Computed values

Li₂TlAsO₄ (I4̄2m)
functional: MVS
hole mass (harmonic mean over directions): 1.166 m_e

SrSc2S4 (I422), on the lattice of SrAl2S4
functional: DFT-r2SCAN
remark: without LO-TO splitting
top optical phonon: 473 cm⁻¹

ordered YHg₀.₇₅Zn₀.₂₅ (P4/mmm), at 8 GPa
functional: DFT-r2SCAN
lowest optical phonon at the zone centre (negative if imaginary): 49.06 cm⁻¹

PdZn (C2/m)
functional: DFT-PBEsol
theoretical band gap: 0.00 eV

NbTaW2Mo4 (P4/mmm)
functional: DFT-PBEsol
energy of formation: -0.12 eV per atom

delta′-NbN (P63/mmc), +1.5% uniaxial strain along [1-100]
functional: DFT-PBEsol
volume: 10.5 Å³ per atom
lab value: unstrained NbN (P63/mmc): volume = 10.55 Å³/atom (diffraction)

ordered In₂SnTe₀.₅S₀.₅ (I4̄)
functional: DFT-PBEsol
remark: without LO-TO splitting
top optical phonon: 215 cm⁻¹

VCoGe (F-43m)
functional: DFT (LDA)
energy of formation: -0.50 eV per atom

MgSe2 (Pnnm)
functional: DFT-PBEsol
volume: 22.8 Å³ per atom

Ti₅Ag (Cmmm)
functional: EAM (force field)
remark: without LO-TO splitting
top optical phonon: 270 cm⁻¹

ordered Ge₀.₁₂₅Si₀.₈₇₅ (R3)
functional: DFT-PBEsol
density of states within about 0.2 eV of the Fermi level: 0.150 states/eV per atom

Ca₂IrNiO₆ (I4/m)
functional: DFT-PBEsol
density of states within about 0.2 eV of the Fermi level: 0.543 states/eV per atom
spin polarisation near the Fermi level: -37.36 %
largest spin moment on one atom: 0.718 μB

KNaZn2Bi2 (P4mm)
functional: PET-MAD-S 1.6 (machine-learned potential)
lowest optical phonon at the zone centre (negative if imaginary): 37.80 cm⁻¹

rutile-type calcium bromide
functional: DFT-PBEsol
remark: without LO-TO splitting
top optical phonon: 207 cm⁻¹

Sr₂ZnPbTe₄ (P2/m)
functional: DFT-r2SCAN
mean distance from the Zn site to its 6 nearest neighbours: 3.054 Å

Sr₂Na₂NiO₂Se₂ (I4/mmm)
functional: DFT-r2SCAN
net moment: 0.20 μB per atom

infinite-layer SrCuO₂, +3.6% uniaxial strain along [110], other dimensions held
functional: DFT-r2SCAN
mean distance to the nearest neighbour: 2.149 Å
shortest distance from O to its first shell of neighbours: 1.989 Å
longest distance from O to its first shell of neighbours: 1.989 Å

ordered Ga₀.₅Al₀.₅N (R3̄m), +2.25% uniaxial strain along [0001]
functional: DFT (LDA)
energy relative to the unstrained cell: 8.210 meV/atom
uniaxial stress, positive in tension: 13.33 GPa

BaZn₃Ga (I4mm)
functional: r²SCAN+D3(BJ)
density of states within about 0.4 eV of the Fermi level: 0.520 states/eV per atom

CeAu2Al (Fm-3m)
functional: DFT-PBEsol
volume: 20.3 Å³ per atom

dimanganese nitride (P6₃/mmc), +3.6% biaxial strain in the (0001) plane, other dimensions held
functional: OFR2
density of states within about 0.2 eV of the Fermi level: 0.889 states/eV per atom
energy relative to the unstrained cell: 47.37 meV/atom
mean in-plane stress, positive in tension: 23.20 GPa

Na₂ZnO₂ (I4/mmm)
functional: DFT-PBEsol
shear modulus (Hill average): 22.64 GPa
Young's modulus (Hill average): 58.69 GPa
elastic constant C11: 76.81 GPa
elastic constant C12: 20.67 GPa
elastic constant C13: 23.32 GPa

PbHgTe2 (Pmn21), at 1 GPa
functional: vdW-DF2
volume: 35.1 Å³ per atom

LaPtSb (P3m1)
functional: PET-MAD-S 1.6 (machine-learned potential)
remark: doubtful
elastic constant C44: 32.23 GPa
Poisson's ratio (Hill average): 0.351
longitudinal speed of sound in a polycrystal: 3.480 km/s
transverse speed of sound in a polycrystal: 1.669 km/s
elastic Debye temperature: 189.8 K